Calculated properties

Compound, Space group, System, Method, Volume [Å³/atom], experimental value
Ti₂TaVS₈, "Cmm2, #35", +1% (100) biaxial strain, MACE-MPA-0 (machine-learned potential), 19.7, -
HfSiCSn, "P3m1, #156", -, PET-OMat-S (machine-learned potential), 18.2, -
β-PbF₂, -, +3% (111) biaxial strain, LDA, 16.6, unstrained PbF2 (Fm-3m): volume 17.38 Å³/atom (diffraction)
Na2CO3, C2/m, +2% biaxial strain in the (010) plane, PBE, 12.3, "unstrained Na2CO3 (C2/m): volume 11.56 Å³/atom (295 K, diffraction)"
SiGe, Cm, -, PBE, 22.1, -
fct CoPt, -, at p = 6 GPa, MEAM (force field), 13.2, CoPt (P4/mmm) at ambient pressure: volume 13.34 Å³/atom (diffraction)
PbZnSe₂, "P6̄m2, #187", -, LDA, 28.8, -
Li2NiAlO4, C2/m, +0.75% biaxial strain in the (001) plane, SevenNet-l3i5 (machine-learned potential), 8.5, -